Calculated properties

When Ga13Ge2 in R-3m is calculated with PET-OMAD-S (machine-learned potential), the lowest optical-branch frequency at the BZ center (negative for an imaginary mode) is 33.56 cm⁻¹. We ran r2SCAN on wurtzite InN in P63mc and found that its volume is 15.6 Å³ per atom. Experiment gives it a volume of 15.39 Å³/atom (diffraction). We ran PBEsol on Hg4Zn4S5Se3 in Cm (+3% uniaxial strain along [100], other dimensions held) and found that its mean nearest-neighbor separation is 2.425 Å, its shortest Hg–X distance (X in the first shell) is 2.549 Å and its maximum first-shell bond length around mercury is 2.667 Å. When 10H-ZnS in P63mc (at 4.5 GPa) is calculated with PET-MAD-S 1.6 (machine-learned potential), the volume is 18.6 Å³ per atom. In the lab, ZnS (10-layer polytype, P63mc) at ambient pressure shows a volume of 19.76 Å³/atom (diffraction).